We ran OFR2 on CdGaSbS [R3m] (ε_biax = +3% in the (11-20) plane, all other strains zero) and found that its computed band-gap energy is 0.00 eV. When CsH [Pm-3m] ((111) plane strained biaxially by +3%) is calculated with PBEsol, the computed band-gap energy is 2.42 eV. Experiment gives CsH (Fm-3m) a band gap of 4.4 eV (at zero pressure). We ran HSE06 on Zr2BiSb3 [Fmm2] and found that its computed band-gap energy is 0.00 eV. When LaBiIn2O6 [Pmn2_1] (ε_biax = +1% in the (010) plane, all other strains zero) is calculated with r2SCAN, the computed band-gap energy is 3.26 eV. When C4H10Br2CuN10 [P-1] (pressurized to 2 GPa) is calculated with r2SCAN+rVV10, the computed band-gap energy is 1.30 eV. When Ga4AlBN4Sb2 [Cm] is calculated with HSE06, the computed band-gap energy is 0.00 eV. When Zn5Sc3 [Cmmm] is calculated with r2SCAN, the computed band-gap energy is 0.00 eV. When EuAgAl3 [I4mm] is calculated with HSE06, the computed band-gap energy is 0.00 eV. When HfSiO4 [Cmmm] (using the TiSiO4 cell parameters) is calculated with PBE0, the computed band-gap energy is 4.13 eV. When unstrained HfSiO4 (amorphous) is measured, the band gap is 6.0 eV. When Kr [Fm-3m] is calculated with PBEsol+D3(BJ), the computed band-gap energy is 7.16 eV. In experiments on Kr (solid, Fm-3m), the band gap is 11.7 eV (20 K, optical absorption). When rhombohedral double perovskite Ba2BiSbO6 ((0001) plane strained biaxially by +0.5%) is calculated with PBEsol+D3, the computed band-gap energy is 1.86 eV. We ran HSE06 on BiAlO3 [R3c] (using the BiFeO3 cell parameters) and found that its computed band-gap energy is 4.20 eV. When C2H8FN4O4P [Cc] (uniaxial strain ε = -2.4% along [001]) is calculated with HSE06+D3, the computed band-gap energy is 6.66 eV. We ran mBEEF on W2SeTe3 [Pm] (+2.25% biaxial strain in the (001) plane, other dimensions held) and found that its computed band-gap energy is 0.00 eV. When Li2TiCl6 [P-31m] is calculated with HSE06+D3, the computed band-gap energy is 3.60 eV. When GeH3BCl5AsSi [P2_1/m] (pressurized to 1 GPa) is calculated with DD-PBE0, the computed band-gap energy is 4.90 eV. We ran LAK on Ca2SnO4 [Pbam] and found that its computed band-gap energy is 3.55 eV. In the lab, it shows a band gap of 5.05 eV. When Ta5Ir4Pd [P4/mmm] is calculated with PBEsol, the computed band-gap energy is 0.00 eV. We ran HSE06 on BaSrTl4Se4 [P2/m] and found that its computed band-gap energy is 1.82 eV. When wurtz-stannite AgCd2GaS4 is calculated with DD-RSH-CAM, the computed band-gap energy is 2.63 eV. When it is measured, the band gap is 2.15 eV (300 K). We ran DD-RSH-CAM on CdTiSeO6 [P-31c] and found that its computed band-gap energy is 4.58 eV. When Cd3HgSe2Te2 [Amm2] is calculated with mBJ, the computed band-gap energy is 1.01 eV. We ran HSE12s on Mg2SiO4 [P-3m1] and found that its computed band-gap energy is 7.07 eV. Experimentally, Mg2SiO4 (forsterite, Pnma) has a band gap of 7.8 eV. We ran PBEsol+D3(BJ) on Ga2Al4Sb3As3 [P3m1] and found that its computed band-gap energy is 0.38 eV.